Calculated properties

Formula & Symmetry & Case & observed & Theory & Remark & Result \\
\hline
BaCaMgCd₆P₆ & #149 & - & - & DFT (r2SCAN) & - & mean atomic volume 23 Å³ per atom \\
Hf4S7Cl & P3m1 & - & - & r2SCAN+rVV10 & - & bulk modulus K 39 GPa \\
Ca2BAsN4 & I-4 & - & - & DFT (r2SCAN) & - & bulk modulus K 158 GPa \\
boron subarsenide (B₆As) & - & - & - & r2SCAN+rVV10 & - & mean atomic volume 9 Å³ per atom \\
AgBiS₂ & #166 & - & - & DFT (r2SCAN) & without LO-TO splitting & top zone-centre optical mode 253 cm⁻¹ \\
BaCd₂As₂ & #139 & carriers: both & - & HSE06 with spin-orbit coupling where it matters, over all directions & - & CBM effective mass 0.30 mₑ \\
211 MAX phase Hf₂AlC & - & - & - & DFT (PBEsol) & - & magnetic moment 0.0 μ_B/atom \\
Cs₂₈HgZn₇P₁₄ & #148 & - & - & hybrid DFT (HSE06) & - & mean atomic volume 43 Å³ per atom \\
Cs₂RbCa₂VMo₂O₁₂ & #15 & - & - & DFT (r2SCAN) & - & crystallographic density D_x 3.94 g cm⁻³; ΔE vs. competing phases 25 meV/atom; crystal binding energy relative to isolated atoms 5.41 eV per atom \\
CdTiO₃ & #26 & - & CdTiO3 (R-3): highest zone-centre phonon 694 cm⁻¹ (powder, Raman spectroscopy) & r2SCANh & without LO-TO splitting & top zone-centre optical mode 802 cm⁻¹ \\
AlBPN & R3m & - & - & hybrid DFT (HSE06) & - & enthalpy of formation -0.8 eV per atom \\
(010)-oriented Gd₂YH₃O₃ surface & #44 & - & - & DFT (r2SCAN) & - & surface formation energy 1.0 J m-2 \\
AlSbO₄ & #13 & wavelength: 193, thickness: 2000, diameter: 80, bias: 5, gap: HSE06, bands: semilocal & - & a photodiode's simulation (drift-diffusion, with HSE06's gap and AMSET on r2SCAN's bands) & - & bandwidth (BW) as a photodiode 9.88 GHz; quantum efficiency η at λ = 193 nm 100 %; bandwidth × quantum efficiency 9.88 GHz; photodiode saturation current density 912.1 A/cm² \\
KAg₅Si₃O₉ & #19 & - & - & DFT (r2SCAN) & - & bulk modulus K 44 GPa \\
Mg₂Cu & #70 & - & - & DFT (r2SCAN) & - & crystallographic density D_x 3.50 g cm⁻³; ΔE vs. competing phases -32 meV/atom; crystal binding energy relative to isolated atoms 2.53 eV per atom; total density of states (TDOS) at E_F 0.28 per eV per atom \\
Cu₆GeAs & #225 & - & - & DFT-LDA & - & shear modulus 47 GPa; elastic modulus (E) 128 GPa \\
Zn₂Sc₂O₅ & #160 & - & - & r2SCAN, Reuss's bound at 300 K & - & r2SCAN Reuss-averaged bulk modulus at 300 K 155.0 GPa \\
Ba₂Hf₂Ge₃O₁₂ & #19 & - & - & DFT (r2SCAN) & - & shear modulus 41 GPa; elastic modulus (E) 102 GPa \\
Zr₆NbN₈ & #212 & - & - & DFT (r2SCAN) & - & crystallographic density D_x 6.72 g cm⁻³; ΔE vs. competing phases 34 meV/atom; crystal binding energy relative to isolated atoms 7.02 eV per atom; total density of states (TDOS) at E_F 0.39 per eV per atom \\
BaIn₄Se₇ & #7 & - & - & HSEsol & - & theoretical band-gap energy 2.1 eV \\
Yb₂OsH₆ & #225 & - & - & DFT (r2SCAN) & - & crystallographic density D_x 9.81 g cm⁻³; ΔE vs. competing phases -152 meV/atom; crystal binding energy relative to isolated atoms 3.59 eV per atom \\
Hf₃VB₈ & #191 & - & - & DFT (r2SCAN) & - & mean atomic volume 9 Å³ per atom \\
(0001)-oriented Ge₃SbTe₂ surface & #164 & - & - & r2SCAN+rVV10 & - & surface formation energy 0.4 J m-2 \\
MoSi2-type Zr₂Pd & #139 & spin-orbit: if heavy & - & phonons alone in r2SCAN, at 300 K & - & phonon-limited electrical resistivity at 300 K (r2SCAN, including any spin-orbit correction) 20.71 uOhm cm; electronic mean free path ℓ at T = 300 K from r²SCAN, with any spin–orbit coupling correction included 7.5 nm \\